Computed values

When TiIn4N5 [I-4m2, No. 119] is calculated with DFT-PBEsol, the volume is 14.8 Å³/atom. Experiment gives unstrained InP (F-43m) a volume of 25.27 Å³/atom (diffraction). When WZ indium phosphide (-1.6% uniaxial deformation along [11-20]) is calculated with DFT-PBEsol, the volume is 25.2 Å³/atom. When BeCuAgGeTe4 [I-4] is calculated with hybrid DFT (HSE06), the volume is 27.3 Å³/atom. We ran optB88-vdW on Ca6HfSe5S3 [Fmm2, No. 42] and found that its volume is 26.0 Å³/atom. We ran PET-MAD-S 1.6 (machine-learned potential) on ordered In0.5Al0.5N [P3m1, No. 156] (+1% isotropic strain within the (11-20) plane) and found that its volume is 13.0 Å³/atom. When MgLiCuSnSe4 [I-4, No. 82] is calculated with hybrid DFT (HSE06), the volume is 24.9 Å³/atom. When Cd5ZnTe4Se2 [Cm, No. 8] is calculated with hybrid DFT (HSE06), the volume is 32.1 Å³/atom. We ran PET-OMAD-S (machine-learned potential) on V3Ru [Immm, No. 71] and found that its volume is 12.9 Å³/atom. When ordered Zn0.75Cd0.25S [P63mc, No. 186] is calculated with Stillinger-Weber (force field), the volume is 21.0 Å³/atom. In the lab, unstrained BaTiO3 (R3m) shows a volume of 12.84 Å³/atom (diffraction). When rhombohedral barium titanate (+1.5% uniaxial deformation along [11-20]) is calculated with DFT-PBEsol, the volume is 12.8 Å³/atom. We ran hybrid DFT (HSE06) on Nb4Au [C2/m, No. 12] and found that its volume is 17.6 Å³/atom. We ran AM05 on SrMg3O4 [Pm-3m, No. 221] and found that its volume is 12.0 Å³/atom. We ran hybrid DFT (HSE06) on MoPt6Zn [P4/mmm, No. 123] and found that its volume is 14.9 Å³/atom. We ran MACE-MPA-0 (machine-learned potential) on BaLaAgS3 [Cmcm, No. 63] (+1.5% uniaxial deformation along [001]) and found that its volume is 27.0 Å³/atom. Experiment gives unstrained TiSi2 (Fddd) a volume of 14.14 Å³/atom (diffraction). When C49 TiSi2 [Cmcm] (-1% biaxial strain in the (100) plane) is calculated with SevenNet-0 (machine-learned potential), the volume is 14.2 Å³/atom. We ran DFT (r2SCAN) on In2GaN3 [P-3m1, No. 164] and found that its volume is 11.6 Å³/atom.